Computed values

formula  symmetry  system  method  average volume per atom [Å^3/atom]  measured
SnC  P63mc  +3% uniaxial strain along [1-100]  WC  16.7  -
SnSiO4  Cmmm  (100) in-plane biaxial strain of -1.6%  PBE  10.0  -
zirconium carbosulfide MAX phase  -  -  PBEsol  15.0  volume 15.12 Å³/atom (diffraction)
Zr3P2S3  P-62m  -1% uniaxial strain along [0001]  PET-OMAD-S (machine-learned potential)  19.0  -
LN-type zinc metastannate  -  -  PBEsol  11.3  -
PtCoGeSi  P21  -  PET-OMat-S (machine-learned potential)  13.8  -
LuTaO4  P-4m2  -  MACE-MPA-0+D3(BJ) (machine-learned potential)  10.9  LuTaO4 (P2/c): volume 11.92 Å³/atom (diffraction)
SiGe  P3m1  -  PBEsol  21.5  -